tetragonal TiVRu2Si4 in P4/mmm, no. 123 by GGA-PBEsol => crystal density 6.675 g/cm³, mean nearest-neighbor separation 2.532 Å, a-axis lattice constant 4.203 Å, length of lattice vector c 5.819 Å, mean bond length between the Ru site and its 12 nearest neighbours 2.685 Å
orthorhombic CuGe2P3 in Imm2, no. 44 by r²SCAN => crystal density 4.371 g/cm³, mean nearest-neighbor separation 2.269 Å, a-axis lattice constant 3.782 Å, cell parameter along the b axis 11.30 Å, length of lattice vector c 5.365 Å, mean bond length between the Ge site and its 4 nearest neighbours 2.348 Å; vs observed: CuGe2P3 (phase not stated): density 4.318 g/cm³
ThCr2Si2-type SrCo2Si2 by r²SCAN => crystal density 5.253 g/cm³, mean nearest-neighbor separation 2.432 Å, a-axis lattice constant 3.904 Å, length of lattice vector c 10.86 Å, mean bond length between the Si site and its 4 nearest neighbours 2.241 Å; vs observed: a = 3.974 Å (powder X-ray diffraction)
Mg3Cu2In in P4/mmm by r²SCAN => crystal density 4.921 g/cm³, mean nearest-neighbor separation 2.767 Å, minimum first-shell distance around In 3.098 Å
monoclinic Be2Zn4Se2TeS3 in Cm, no. 8 by HSE => crystal density 4.491 g/cm³, mean nearest-neighbor separation 2.289 Å, a-axis lattice constant 20.10 Å, cell parameter along the b axis 3.861 Å, length of lattice vector c 6.680 Å, interaxial angle β in the conventional cell 109.4 deg
orthorhombic Cd3SnSe2Te2 in Fmm2, no. 42 by r²SCAN => crystal density 6.683 g/cm³, mean nearest-neighbor separation 2.845 Å, a-axis lattice constant 8.462 Å, cell parameter along the b axis 11.84 Å, length of lattice vector c 8.620 Å, mean bond length between the Cd site and its 6 nearest neighbours 2.998 Å
tetragonal CuZnAl4 in I4_1/amd, no. 141 by r²SCAN => crystal density 3.995 g/cm³, mean nearest-neighbor separation 2.498 Å, a-axis lattice constant 5.813 Å, length of lattice vector c 11.65 Å, mean bond length between the Cu site and its 8 nearest neighbours 2.488 Å
orthorhombic Sr2MgAs2 in Cmc2_1, no. 36 by r²SCAN => crystal density 4.020 g/cm³, mean nearest-neighbor separation 2.847 Å, a-axis lattice constant 4.447 Å, cell parameter along the b axis 16.83 Å, length of lattice vector c 7.715 Å, average distance from the As site to its first coordination shell 3.028 Å
monoclinic YCuIn in C2/m, no. 12 by r²SCAN => crystal density 6.926 g/cm³, mean nearest-neighbor separation 2.731 Å, a-axis lattice constant 10.48 Å, cell parameter along the b axis 4.375 Å, length of lattice vector c 7.216 Å, interaxial angle β in the conventional cell 129.2 deg
tetragonal Sr4SnS5 in I4/mmm, no. 139 by r²SCAN => crystal density 3.862 g/cm³, mean nearest-neighbor separation 2.977 Å, a-axis lattice constant 4.244 Å, length of lattice vector c 30.05 Å, mean bond length between the Sn site and its 6 nearest neighbours 2.990 Å
Rb3MoO3F3 in R3 by r²SCAN => crystal density 4.002 g/cm³, mean nearest-neighbor separation 2.173 Å, a-axis lattice constant 6.480 Å, length of lattice vector c 15.65 Å, mean bond length between the Rb site and its 6 nearest neighbours 2.863 Å
trigonal Mg2CdZnSe4 in P3m1, no. 156 by r²SCAN => crystal density 4.323 g/cm³, mean nearest-neighbor separation 2.541 Å, a-axis lattice constant 4.189 Å, length of lattice vector c 13.71 Å, mean bond length between the Se site and its 4 nearest neighbours 2.568 Å